Simulation summary

Hg2Na in P6/mmm by PBEsol (remark: the lattice has imaginary phonons at 295 K in one or more functionals) -> unit cell dimension a 5.045 angstrom, lattice constant c 3.174 angstrom; vs experimental value: a = 5.029, c = 3.23 Å (modified AlB2 type)
Cu2SrSi2 in I4/mmm by r2SCAN -> unit cell dimension a 4.175 angstrom, lattice constant c 9.892 angstrom; vs experimental value: a = 4.2 Å